NiCo<sub>2</sub>Fe (C2/m) by PBEsol => magnetization M 1.64 μ_B/atom
BaCu<sub>2</sub>GeO<sub>4</sub> (P-3m1) by PBE => magnetization M 0.07 μ_B/atom
SrCr2Nb2O9 (Cmc21) by PBE+U => magnetization M 0.43 μ_B/atom
AlRuLa<sub>2</sub>O<sub>6</sub> (R-3), [0001] axis strained uniaxially by -1.5% by LDA (VWN) => magnetization M 0.10 μ_B/atom
NdBa<sub>2</sub>SbO<sub>6</sub> (R-3), [0001] axis strained uniaxially by -3.6% by r2SCAN+D3(BJ) (remark: 4f moments left out) => magnetization M 0.00 μ_B/atom
Cr<sub>2</sub>YRbO<sub>6</sub> (P4/mmm) by HSE06 => magnetization M 0.40 μ_B/atom
Ni<sub>5</sub>CoFe<sub>2</sub> (Pmmm), -1.6% (100) biaxial strain by PBEsol => magnetization M 1.28 μ_B/atom
VNb<sub>4</sub>Se<sub>8</sub> (P6<sub>3</sub>/mmc), pressurized to 4 GPa by PBEsol => magnetization M 0.12 μ_B/atom
Ag<sub>7</sub>V<sub>5</sub>O<sub>12</sub> (C2) by r2SCAN => magnetization M 0.33 μ_B/atom
VNCl (Cmmm), pressurized to 6 GPa by LDA => magnetization M 0.12 μ_B/atom
Ni<sub>2</sub>Mn<sub>2</sub>N (Cmmm) by WC => magnetization M 1.25 μ_B/atom
BiFe<sub>2</sub>AsO<sub>6</sub> (R3), FM state by SCAN => magnetization M 0.60 μ_B/atom
Co<sub>12</sub>Ca<sub>2</sub>As<sub>7</sub> (P-3) by PBE => magnetization M 0.14 μ_B/atom
Co2Ni2SiGe (Pm) by PBE => magnetization M 0.16 μ_B/atom
MnPSe<sub>3</sub> (C2/m), constrained to the MnPTe<sub>3</sub> lattice by PBE+D2 => magnetization M 0.00 μ_B/atom
MnReO5 (Pnma) by PBE+U => magnetization M 0.00 μ_B/atom
Ni<sub>4</sub>SiO<sub>7</sub> (P6<sub>3</sub>) by PBE+U => magnetization M 0.00 μ_B/atom
Fe<sub>2</sub>Zn<sub>4</sub>Ca<sub>11</sub>As<sub>12</sub> (C2/m) by PBE => magnetization M 0.00 μ_B/atom
NiFe (P3m1), constrained to the RuNi lattice by PBE => magnetization M 1.66 μ_B/atom [experiment: unstrained NiFe (alloy, Fm-3m): saturation moment per atom = 1.64 μB (magnetic induction)]
ReSnSe<sub>4</sub> (P2/m) by LDA (VWN) => magnetization M 0.00 μ_B/atom
HfFe<sub>2</sub>Si<sub>2</sub> (Pbcm), -3% (100) biaxial strain by PBE => magnetization M 0.22 μ_B/atom
FeSrO<sub>2</sub> (P4/mmm), biaxially strained by +2.4% in the (001) plane, cell otherwise fixed by PBE => magnetization M 0.79 μ_B/atom
InMo<sub>2</sub>Zr<sub>2</sub>Te<sub>8</sub> (Imm2), biaxially strained by +1% in the (001) plane, cell otherwise fixed by PBEsol => magnetization M 0.00 μ_B/atom
CuCrTe2 (P-4m2), on the lattice of CuAsTe2 by PBEsol => magnetization M 0.75 μ_B/atom
VTiO<sub>4</sub>, ultrathin sheet, uniaxial ΔL/L<sub>0</sub> = -0.75% along the in-plane direction orthogonal to a shortest lattice vector by PBEsol => magnetization M 0.17 μ_B/atom
MnTl<sub>3</sub>F<sub>6</sub> (R-3) by PBE+U => magnetization M 0.40 μ_B/atom
ZrFeAgO<sub>4</sub> (Pnma) by PBE+U => magnetization M 0.00 μ_B/atom
VRb<sub>4</sub>S<sub>4</sub> (P-43m), +1% (110) biaxial strain by PBE => magnetization M 0.11 μ_B/atom
1T-VSe<sub>2</sub> by r2SCAN => magnetization M 0.36 μ_B/atom
VWS2Te2, 2D sheet, at the lattice parameters of WMoS2Te2 by r2SCAN => magnetization M 0.11 μ_B/atom
Cu<sub>3</sub>Co (P-6m2) by optB88-vdW => magnetization M 0.36 μ_B/atom
TiCrCN (Cm) by PBEsol => magnetization M 0.00 μ_B/atom